With r2SCAN, we obtain for AcPdSn [P$\bar{6}$m2] a density of 9.06 g/cm³, an energy above competing phases of -26 meV/atom, a cohesive energy of 4.55 eV/atom and a states at Fermi level of 0.65 per eV per atom.

With r2SCAN, we obtain for In2O2(CN2) [P-3m1] a formation energy of -0.83 eV/atom.

With PBE, we obtain for LuY$_{2}$C$_{6}$ [I4/mmm] a magnetic moment of 0.00 μB/atom.

With r2SCAN+rVV10, we obtain for RbAg$_{2}$Sc$_{3}$Te$_{6}$ [C2/m] a volume of 30.8 Å³/atom.

Calculations on LuBeF$_{5}$ [C2/c] with r2SCAN yield a density of 4.51 g/cm³ and a cohesive energy of 5.75 eV/atom.

Calculations on HgZnCr2O8 [C2/m] with r2SCAN yield a formation energy of -1.55 eV/atom.

Calculations on Sr$_{3}$In$_{2}$N [Pmmn] with a learned potential, which relaxed it where DFT didn't yield a volume, as a learned potential alone relaxes it of 27.81 Å³ per atom, a formation energy, as a learned potential alone relaxes it of -0.531 eV per atom and an energy above rivals, as a learned potential alone relaxes it of 51 meV per atom.

Calculations on As2O2S [P21212] with r2SCAN+rVV10 yield a magnetic moment of 0.00 μB/atom.

Calculations on B2 PbTe with r2SCAN+rVV10 yield a volume of 31.1 Å³/atom. In the lab, PbTe (Fm-3m) shows a volume of 33.61 Å³/atom (298 K, diffraction).

Calculations on BaSeCl$_{6}$ [R$\bar{3}$m] with time-dependent LDA yield a main peak of electron energy loss by TDDFT of 23.5 eV.

With r2SCAN, we obtain for Na2Au [Pnma] a density of 5.64 g/cm³, an energy above competing phases of 43 meV/atom, a cohesive energy of 2.10 eV/atom and a states at Fermi level of 0.38 per eV per atom.

Calculations on CdCN$_{2}$ [P6$_{3}$/mmc] (temperature: 300) with Boltzmann equation in PET-MAD (on a structure that the potential relaxed and DFT didn't) yield a free path beyond which half of the heat is carried at 300 K by the Boltzmann equation in a learned potential of 20.8 nm.

With r2SCAN, we obtain for CoGa$_{3}$ [P4$_{2}$/mnm] a calculated band gap of 0.00 eV. Experimentally, CoGa3 (P42/mnm) has a band gap of 0 eV (tetragonal, a metal, no gap).

With r2SCAN+rVV10, we obtain for BaRhPbBi [Cmcm] a formation energy of -0.59 eV/atom.

With r2SCAN, we obtain for CaY$_{5}$Cu$_{2}$Zn$_{2}$ [P4/mmm] a formation energy of -0.21 eV/atom.

With G0W0 from r2SCAN (with r2SCAN's spin-orbit coupling added), we obtain for Na$_{2}$Ba$_{2}$Po$_{2}$O [I4/mmm] a calculated least direct gap by G0W0 with spin-orbit coupling of 2.41 eV and a calculated excess of the least direct gap over the band gap by G0W0 with spin-orbit coupling of 0.04 eV.

With r2SCAN, we obtain for NaLi3B4O8 [P1] a formation energy of -2.49 eV/atom.

Calculations on rhombohedral PbZrO3 [R3m] with r2SCAN yield a largest coupling of a longitudinal thickness vibration of 16.8 %, a largest longitudinal piezoelectric strain coefficient of 33.5 pC/N, a largest longitudinal piezoelectric stress coefficient of 3.68 C/m², a largest longitudinal piezoelectric voltage coefficient of 68.0 mV m/N, a hydrostatic piezoelectric coefficient of 10.4 pC/N and a largest piezoelectric shear coefficient of 73.0 pC/N.

Calculations on CsLuZnSe$_{3}$ [Cmcm] with HSE06 yield a magnetic moment of 0.00 μB/atom.

Calculations on CsNa2CuO2 [I4/mmm] with r2SCAN+rVV10 yield a magnetic moment of 0.00 μB/atom.

With r2SCAN, we obtain for CaNi$_{2}$Si [Pnma] a formation energy of -0.47 eV/atom.

Calculations on Li$_{4}$GeO$_{4}$ [Cmcm] with r2SCAN yield a hole mass in the heaviest direction of 8.05 mₑ, a holes' distance to the next band at their edge of 0.03 eV, an electrons' least distance to the next band, among the states near their edge of 1.62 eV, a holes' least distance to the next band, among the states near their edge of 0.00 eV, a distance from the electrons' edge to the other spin's of 0.00 eV and a distance from the holes' edge to the other spin's of 0.00 eV.

Calculations on Zr$_{2}$RuPd [Fm$\bar{3}$m] with PBEsol yield a resistivity at 300 K of 32.1 μΩ cm.

Calculations on KMo$_{3}$Te$_{3}$ [P6$_{3}$/m] with a learned potential, Reuss's bound at 300 K, on a structure that the potential relaxed and DFT didn't yield a Reuss bulk modulus at 300 K by a learned potential of 26 GPa.

With HSE06, we obtain for YZr$_{2}$TaO$_{8}$ [P2/c] a volume of 11.8 Å³/atom.

Calculations on ScIn$_{2}$Sn$_{2}$ [Cmmm] with PBE yield a density of 6.70 g/cm³, an energy above competing phases of 71 meV/atom, a cohesive energy of 3.23 eV/atom and a states at Fermi level of 0.56 per eV per atom.

With r2SCAN+rVV10, we obtain for CaCuICl$_{2}$ [P$\bar{3}$m1] a volume of 27.1 Å³/atom.

Calculations on fluorite-type PtAl$_{2}$ with PBEsol yield a phonon-limited resistivity at 300 K along the best direction of 6.76 μΩ cm, a ratio of the highest to the lowest resistivity by direction of 1.00, a phonon-limited resistivity at 77 K by Ziman's formula of 1.01 μΩ cm, a rise of the phonon-limited resistivity with temperature at 300 K of 0.38 % per K, a Drude lifetime of the electrons at 300 K of 11.3 fs and a plasma energy in PBEsol of 8.00 eV.

Calculations on hexagonal Pd$_{2}$Ge with r2SCAN yield a density of 10.50 g/cm³, an energy above competing phases of -65 meV/atom, a cohesive energy of 4.55 eV/atom and a states at Fermi level of 0.21 per eV per atom. In experiments on Pd2Ge (P-62m), the density is 10.69 g/cm³ (Fe2P type, X-ray density).

Calculations on GaRhO$_{3}$ [C2/m] with DD-r2SCANH with spin-orbit coupling yield a calculated band gap of 3.30 eV.

With r2SCAN, we obtain for Zn$_{19}$Si$_{9}$O$_{36}$(SO$_{4}$) [P1] a volume of 11.5 Å³/atom.

With r2SCAN, we obtain for Rb$_{3}$AuSn$_{4}$ [Pmmn] a holes' distance to the next band at their edge of 0.00 eV and a complexity factor of the electrons of 2.3.